Dion–Jacobson layered perovskite RbCa2Ta3O10: calculated and measured properties

### Volume
| source | value | notes |
|---|---|---|
| expt. | 13.99 Å³/atom | diffraction |
| HSE06 | 14.45 Å³/atom | calculated |
| r2SCAN+rVV10 | 14.21 Å³/atom | calculated |
| PBE | 14.83 Å³/atom | calculated |
| r2SCAN | 14.38 Å³/atom | calculated |